DFT results

La₃Pt₄Cu₄ (No. 71) by r²SCAN -> volume 19 Å³/atom
Rh₃Te (No. 139), spin-unpolarized by r²SCAN -> volume 19 Å³/atom
NaLi2Au2 (P4/mbm) by DFT-LDA -> volume 16 Å³/atom
BeNiF₆ (No. 2) by r2SCAN+rVV10 -> volume 10 Å³/atom
AlVO₄ (No. 155) by r2SCAN+rVV10 -> volume 19 Å³/atom
SrY₂IrPt (No. 59), spin-unpolarized by r2SCAN+rVV10 -> volume 28 Å³/atom
Hf3Rh4Hg2 (I4/mmm) by r2SCAN+rVV10 -> volume 18 Å³/atom
titanite-type CaSi2O5 (C2/c) by r²SCAN -> volume 10 Å³/atom; vs experiment: volume 10.00 Å³/atom (diffraction)
TmPdAs (No. 62) by r²SCAN -> volume 19 Å³/atom
Ta6AsSe (P21/m) by r²SCAN -> volume 18 Å³/atom
PdSbSe (P213) by r2SCAN+rVV10 -> volume 21 Å³/atom; vs experiment: volume 21.08 Å³/atom (diffraction)
Tl3AsS4 (Pnma) by r2SCAN+rVV10 -> volume 27 Å³/atom; vs experiment: volume 27.39 Å³/atom (diffraction)
CsPt₂Si₂ (No. 139) by GGA-PBE -> volume 26 Å³/atom
CaMgSiS₄ (No. 62) by r²SCAN -> volume 23 Å³/atom
Sc3PbO (Pm-3m) by r²SCAN -> volume 18 Å³/atom
ordered PaCBr₀.₅Cl₀.₅ (No. 99) by BEEF-vdW -> volume 22 Å³/atom
CaRuCdH₆ (No. 216) by r²SCAN -> volume 9 Å³/atom
GeTe (No. 166) by r2SCAN+D4 -> volume 29 Å³/atom; vs experiment: GeTe (Fm-3m): volume 27.16 Å³/atom (diffraction)
MoNiB (No. 63) by r²SCAN -> volume 10 Å³/atom
ordered Rb₀.₅Na₀.₅AlSn₀.₅Si₀.₅ (No. 129) by r²SCAN -> volume 26 Å³/atom
MgNiCu (No. 74) by r²SCAN -> volume 13 Å³/atom
TaReO₆ (No. 8) by r2SCAN+rVV10 -> volume 14 Å³/atom
KHgSbS3 (C2/c) by r2SCAN+rVV10 -> volume 26 Å³/atom; vs experiment: volume 26.51 Å³/atom (diffraction)
SrTh₂Pt₃ (No. 63) by GGA-PBE -> volume 26 Å³/atom
TbW₂Si₂C (No. 123) by GGA-PBEsol -> volume 15 Å³/atom
Ba₂AsI (No. 166) by r²SCAN -> volume 42 Å³/atom
pyrite-type PtP₂ by HSE06+D3 -> volume 15 Å³/atom; vs experiment: volume 15.40 Å³/atom (diffraction)
Ag₂CdCl₄ (No. 74) by r2SCAN+rVV10 -> volume 24 Å³/atom
BaLaAl₄H (No. 156) by r²SCAN -> volume 24 Å³/atom
chalcopyrite ZnSiAs₂ by r²SCAN -> volume 21 Å³/atom
Al3BO6 (Cm) by r²SCAN -> volume 10 Å³/atom
Ag₃PSe₄ (No. 31) by r²SCAN -> volume 24 Å³/atom